Calculated properties

crystal & symmetry & case & theory & remark & result & measured \\
\hline
CsMn$_{2}$SbBr$_{2}$ & No. 115 & - & DFT (r2SCAN) & - & average volume per atom 33.7 A^3/atom & - \\
Hg2CdSeS2 & Cmc21 & (310) surface & r2SCAN+rVV10 & perhaps lowered by a distortion & surface energy 0.36 J/m^2 & - \\
La$_{2}$Zn$_{3}$P$_{4}$ & No. 11 & - & r2SCAN+rVV10 & - & calculated density 5.23 g cm⁻³; E$_{compound}$ − E$_{competing}$ phases 21 meV per atom; cohesive energy 4.05 eV per atom & - \\
lanthanum niobate & No. 14 & - & r2SCANh & - & computed minimum vertical gap between the valence and conduction bands 4.71 eV; calculated density 5.98 g cm⁻³; E$_{compound}$ − E$_{competing}$ phases 27 meV per atom & LaNbO4 (monoclinic fergusonite, C2/c): band gap 4.35 eV (powder, UV-vis diffuse reflectance); LaNbO4 (monoclinic, C2/c): density 5.906 g/cm³ (powder, X-ray density, XRD unit cell) \\